{"formula": "Co-Rh-Pt compound Co2Rh5Pt5", "sg": "#12", "xc": "DFT (r2SCAN)", "average volume per atom [Å³ per atom]": 14.1}
{"formula": "Zn11Sn", "sg": "I41/amd", "xc": "DFT (r2SCAN)", "average volume per atom [Å³ per atom]": 15.8}
{"formula": "Sr-Rh-Ag compound Sr2RhAg", "sg": "#123", "xc": "DFT (r2SCAN)", "average volume per atom [Å³ per atom]": 26.2}
{"formula": "phosphophyllite (Zn2Fe(PO4)2·4H2O)", "xc": "r2SCAN+U", "average volume per atom [Å³ per atom]": 9.5}
{"formula": "Ba3SiN3", "sg": "Cmce", "xc": "r2SCAN+rVV10", "average volume per atom [Å³ per atom]": 25.6}
{"formula": "potassium magnesium beryllium selenide K2MgBe2Se4", "sg": "#12", "xc": "DFT (r2SCAN)", "average volume per atom [Å³ per atom]": 22.8}
{"formula": "KSbF4", "sg": "Pmmn", "xc": "DFT (r2SCAN)", "average volume per atom [Å³ per atom]": 17.6, "measured": "volume = 17.79 Å³/atom (diffraction)"}
{"formula": "Rb2NaMoOF5", "sg": "Fmm2", "xc": "r2SCAN+U", "average volume per atom [Å³ per atom]": 15.8}
{"formula": "Y-Ag-In compound Y6AgIn2", "sg": "#136", "xc": "DFT (r2SCAN)", "average volume per atom [Å³ per atom]": 28.3}
{"formula": "Sr-Au-In compound Sr2Au2In3", "sg": "#12", "xc": "DFT (r2SCAN)", "average volume per atom [Å³ per atom]": 26.4}
{"formula": "ScMgSn", "sg": "Pnma", "xc": "DFT (r2SCAN)", "average volume per atom [Å³ per atom]": 22.9}
{"formula": "BiF3", "sg": "Cmcm", "xc": "r2SCAN+rVV10", "average volume per atom [Å³ per atom]": 12.9, "measured": "BiF3 (Fm-3m): volume = 12.09 Å³/atom (295 K, diffraction)"}